Computed values

formula & symmetry & case & theory & remark & result & measured \\
\hline
chalcostibite copper antimony disulphide & Pnma & +2.4% uniaxial strain along [100] & HSE06 hybrid DFT & - & maximum distance from S to its first-shell neighbors 2.432 angstrom; average strain perpendicular to the loading direction -0.417 % & - \\
L10 MnPd & - & +1% biaxial strain in the (001) plane & GGA-PBEsol & - & average volume per atom 14.1 Å^3/atom & unstrained MnPd (P4/mmm): volume = 14.84 Å³/atom (diffraction) \\
YScCSe & P$\bar{6}$m2 & - & PET-OMAD-S (machine-learned potential) & without LO-TO splitting & highest optical phonon frequency at Γ 531 cm-1 & - \\
CuSi$_2$P$_3$ & Imm2 & - & GGA-PBEsol & - & formation enthalpy -0.23 eV atom⁻¹ & - \\
Rh$_2$NiAl & P4/mmm & - & MACE-MPA-0 (machine-learned potential) & - & stiffness matrix element C44 128.6 GPa; Poisson's ratio (Voigt–Reuss–Hill average) 0.328; longitudinal acoustic velocity (polycrystalline average) 5.763 km/s; shear sound speed (polycrystalline) 2.918 km/s; Θ$_D$ (elastic) 413.6 K & - \\
AgSeO4 & No. 2 & in the AgSO4 lattice & MACE-MPA-0 (machine-learned potential) & without LO-TO splitting & highest optical phonon frequency at Γ 730 cm-1 & - \\
Ga$_2$Al$_3$P$_5$ & R3m & at 1 GPa & r2SCAN meta-GGA & - & lattice parameter a 3.853 angstrom; c-axis length 47.18 angstrom; density ρ 3.082 g/cm³; mean NN distance 2.358 angstrom; shortest Ga nearest-neighbour distance 2.351 angstrom; maximum distance from Ga to its first-shell neighbors 2.359 angstrom & - \\
CdAs2 & I4122 & at 1.5 GPa & GGA-PBEsol & - & average volume per atom 23.9 Å^3/atom & - \\
LaZrZn$_6$ & P$\bar{6}$m2 & - & GGA-PBEsol & without LO-TO splitting & highest optical phonon frequency at Γ 206 cm-1 & - \\
Al3PSb2 & I-4m2 & -0.5% biaxial strain in the (110) plane & PET-OMAD-S+D3(BJ) (machine-learned potential) & - & average lattice thermal conductivity at room temperature 20.55 W m⁻¹ K⁻¹; κ$_{lat}$ ⊥ c at room temperature 23.16 W m⁻¹ K⁻¹; average lattice thermal conductivity of the isotopically pure crystal at room temperature 20.78 W m⁻¹ K⁻¹ & - \\
PtCu3 & Pm-3m & at 3 GPa & PET-OMAD-S (machine-learned potential) & without LO-TO splitting & highest optical phonon frequency at Γ 243 cm-1 & - \\
LaCo2B2 & I4/mmm & -3% biaxial strain in the (001) plane & GGA-PBEsol & - & average volume per atom 12.4 Å^3/atom & - \\
Ge$_4$AsP$_3$ & I4mm & at 9 GPa & r2SCAN meta-GGA & - & lattice parameter a 4.943 angstrom; c-axis length 11.04 angstrom; density ρ 5.643 g/cm³; mean NN distance 2.354 angstrom; shortest As nearest-neighbour distance 2.418 angstrom; maximum distance from As to its first-shell neighbors 2.517 angstrom & - \\
Zr4Te3Se & I4mm & - & rVV10 & - & electronic DOS in a window of about ±0.4 eV centered on the Fermi energy 0.649 states/eV per atom; Voigt–Reuss–Hill shear modulus 32.33 GPa; Hill-averaged Young's modulus 79.06 GPa; ω$_{max}$(Γ) of the simulation cell 203.8 cm-1; mixing energy relative to ZrTe and ZrSe in the P4/nmm structure 12.76 meV/atom; Poisson's ratio (Voigt–Reuss–Hill average) 0.223 & - \\
Lu2OSeF2 & R-3m & - & r2SCAN meta-GGA & - & ε(0) 15.0 & - \\
BaSrRh2Co2As4 & No. 21 & - & HSE06 hybrid DFT & - & average volume per atom 19.4 Å^3/atom & - \\
HfCr5Ga2 & P-4m2 & - & MACE-MPA-0 (machine-learned potential) & - & bulk elastic modulus 159 GPa & - \\
Mg$_4$Pd$_3$In & P4/mmm & - & r2SCAN+D3(BJ) & - & formation enthalpy -0.59 eV atom⁻¹ & - \\
Ta3Zn & Pm-3n & - & HSE06 hybrid DFT & - & average volume per atom 17.1 Å^3/atom & - \\
NiPt$_5$Fe$_2$ & I4/mmm & -3.6% biaxial strain in the (001) plane, other dimensions held & GGA-PBEsol & without LO-TO splitting & highest optical phonon frequency at Γ 273 cm-1 & - \\
half-Heusler ZrCoBi & - & - & r2SCAN meta-GGA & - & average volume per atom 19.7 Å^3/atom & - \\
RbKPb$_2$S$_3$ & Cm & - & PET-MAD-S 1.6+D3(BJ) (machine-learned potential) & - & average volume per atom 31.4 Å^3/atom & - \\
A15 vanadium-gallium & - & - & r2SCAN meta-GGA & without LO-TO splitting & highest optical phonon frequency at Γ 266 cm-1 & - \\
HgSnSe & Cmme & at 1.5 GPa & r2SCAN meta-GGA & - & maximum distance from Hg to its first-shell neighbors 3.510 angstrom; volume change -4.826 % & - \\